Calculated properties

NaNiO2 (P21/c), (010) surface, 13.5 Å film | HSEsol | calculated VBM–CBM gap 2.05 eV
NbGeAs(100) slab (P4/nmm, No. 129), 5.3 Å thick film | r2SCAN+D3(BJ) | calculated VBM–CBM gap 0.00 eV
monoclinic GdNbO4(010) slab, 11.0 Å thick film | HSE06 | calculated VBM–CBM gap 4.96 eV; vs lab value: bulk GdNbO4 (monoclinic fergusonite, C2/c): band gap = 4.93 eV (powder, UV-vis diffuse reflectance)
Er (P63/mmc) | HISS | calculated VBM–CBM gap 0.00 eV; vs lab value: band gap = 0 eV (a metal, no gap)
Y2Sc3 (I4/mmm), (110) surface, 4.8 Å film | HSE06 | calculated VBM–CBM gap 0.00 eV
MoNiB2(001) slab (Pnma, No. 62), 4.5 Å thick film | HSE06 | calculated VBM–CBM gap 0.00 eV
WMoTe4 (Cmm2, No. 35), sheet, 2-layer | HSE06 | calculated VBM–CBM gap 1.46 eV
MgInAl(100) slab (P4/nmm, No. 129), 7.7 Å thick film | HSE12s | calculated VBM–CBM gap 0.00 eV
Mn2PdNi3 (P2/m) | optPBE-vdW | calculated VBM–CBM gap 0.00 eV
MgMn2Cl6 (C2/m, No. 12), sheet, layer number N = 1 | LDA (remark: not the ground state) | calculated VBM–CBM gap 1.94 eV
Th2PAsO (P2/m, No. 10) | PBEsol | calculated VBM–CBM gap 0.00 eV
FePt3Cu2(010) slab (Cmmm, No. 65), 5.8 Å thick film | HSE06 | calculated VBM–CBM gap 0.00 eV
Cs2CeCl6 (P-3m1), (0001) surface, 12.0 Å film | r2SCAN | calculated VBM–CBM gap 1.95 eV
CoTeBr (R3m, No. 160) | rVV10 | calculated VBM–CBM gap 0.52 eV
Zr2Ta3Ge4 (P21/c) | BEEF-vdW | calculated VBM–CBM gap 0.00 eV
zinc-blende CdSe (F-43m, No. 216) | HSE06 | calculated VBM–CBM gap 1.47 eV; vs lab value: band gap = 1.7 eV (zincblende, 300 K)
Ga5PSb4 (Imm2), (100) surface, 8.5 Å film | HSE06 | calculated VBM–CBM gap 1.34 eV
InGa3BNP4 (Cm, No. 8) | HSE06 | calculated VBM–CBM gap 0.86 eV
NbMoSe4 (Cm) | HSE06+D3(BJ) | calculated VBM–CBM gap 0.00 eV
ZrF4 (Ccce, No. 68), sheet, layer number N = 1 | HSE06+D3 | calculated VBM–CBM gap 7.93 eV
RuPtZnAl (F-43m), (110) surface, 8.5 Å film | HSE06 | calculated VBM–CBM gap 0.00 eV
PtNiCu2 (P4mm, No. 99) | HSE06 | calculated VBM–CBM gap 0.00 eV
WTiO4(110) slab (I41md, No. 109), 11.9 Å thick film | HSE12 | calculated VBM–CBM gap 0.00 eV
CrZrTaC3(010) slab (Imm2, No. 44), 6.7 Å thick film | HSEsol | calculated VBM–CBM gap 0.00 eV